Calculated properties

Compound  Space group  Case  Method  Remark  Result  experiment
tetradymite-type Sb2Te2Se  -  -  r2SCAN+rVV10  -  V/N 31.2 A^3/atom  volume 30.32 Å³/atom (302 K, diffraction)
B3 magnesium telluride  -  (110) surface plane, against: CdTe  r2SCAN+rVV10  -  semilocal ionization energy 6.14 eV; electron affinity χ from a semilocal functional 3.10 eV  -
antiperovskite InSm3N  -  -  r²SCAN  -  V/N 24.1 A^3/atom  volume 23.64 Å³/atom (diffraction)
Bi5Pd6Ca3  #71  (012) surface plane  r²SCAN  -  surface energy σ 0.62 J/m2  -
Ti20CrBa7O36  #1  -  r2SCAN+U  the magnetic order is undecided  magnetic moment per atom 0.00 μB per atom  -
Rh6VTi5  #71  (001) surface plane  LDA  -  surface energy σ 2.57 J/m2  -
NiGdSi2  #63  (100) surface plane  r²SCAN  -  work function φ 4.20 eV  -
Tl3KSe2  #12  (001) surface plane  r2SCAN+rVV10  perhaps lowered by a distortion  surface energy σ 0.25 J/m2  -